Calculated properties

NiCoSi4 (11-20) [#166] (7.5-Å-thick slab) was studied in WC, where its workfunction equals 4.9 eV.
Experiment gives NiSi (Pnma) a work function of 4.82 eV. ε-FeSi-type NiSi (001) (11.2-Å-thick slab) was studied in r²SCAN+rVV10, where its workfunction equals 4.8 eV.
A (001) film of Hg (about 8 Å thick, with In for the outermost Hg) was studied in PBE, where its workfunction equals 3.5 eV.
Within PBEsol, Mo3W (010) [#71] (6.7-Å-thick slab) is found to have a workfunction of 4.8 eV.
CoFeAs2 (100) [#31] (6.8-Å-thick slab) was studied in PBE (remark: doubtful), where its workfunction equals 4.5 eV.
Within r²SCAN+rVV10, RuMoP (10-10) [#189] (5.2-Å-thick slab) is found to have a workfunction of 4.2 eV.
Ti2CSi (100) [#11] (9.3-Å-thick slab) was studied in PBE, where its workfunction equals 3.5 eV.
Measurements on TaSe2 (P63/mmc) find a work function of 5.5 eV (film, 4 layers, in-situ ultraviolet photoemission). A sheet of TaSe2 [P63/mmc] (4 layers) was studied in PBE+D3(BJ), where its workfunction equals 5.4 eV.
Within PBE, CdZnO2 (110) [#123] (11.5-Å-thick slab) is found to have a workfunction of 4.8 eV.
B2 AgLi (110) (13.2-Å-thick slab) was studied in PBEsol, where its workfunction equals 3.5 eV.
Within optB88-vdW, a sheet of NbSSe [P-3m1] (4 layers) is found to have a workfunction of 5.9 eV.
PtRu3 (100) [#44] (4.1-Å-thick slab) was studied in r²SCAN, where its workfunction equals 4.6 eV.
Within PBEsol, CsCl-type CoGa (110) (8.2-Å-thick slab) is found to have a workfunction of 4.9 eV.
A (110) film of AlCo (≈8 Å thick, Al → Fe substitution at the outermost Al sites) was studied in PBEsol, where its workfunction equals 5.1 eV.
CuAu-type NiPt (110) (9.5-Å-thick slab) was studied in PBEsol, where its workfunction equals 5.5 eV.
Ge6SiC (11-20) [#156] (7.7-Å-thick slab) was studied in PBE, where its workfunction equals 4.4 eV.
Within PBEsol, a (0001) film of InTi3 (≈7 Å thick, In → Ga substitution at the outermost In sites) is found to have a workfunction of 4.3 eV.
TaNbC (11-20) [#156] (4.7-Å-thick slab) was studied in PBE, where its workfunction equals 3.5 eV.
In the lab, MoSi2 (I4/mmm) shows a work function of 4.73 eV. The (001) surface of alpha-MoSi2 [I4/mmm] (15.7 Å film) was studied in PBE, where its workfunction equals 4.5 eV.
Within r²SCAN, the (100) surface of γ-P3N5 [Imm2] (6.5 Å film) is found to have a workfunction of 6.8 eV.
Within PW91, Cu3Au2 (001) [#12] (16.7-Å-thick slab) is found to have a workfunction of 4.5 eV.
NiFe2Mn (110) [#123] (3.4-Å-thick slab) was studied in LDA, where its workfunction equals 4.9 eV.
Within PBEsol, the (110) surface of Si2SnGe [P4/mmm] (5.4 Å film) is found to have a workfunction of 4.3 eV.
In the lab, TiSi2 (Fddd) shows a work function of 3.95 eV. C54-TiSi2 (010) (10.2-Å-thick slab) was studied in PBE, where its workfunction equals 4.6 eV.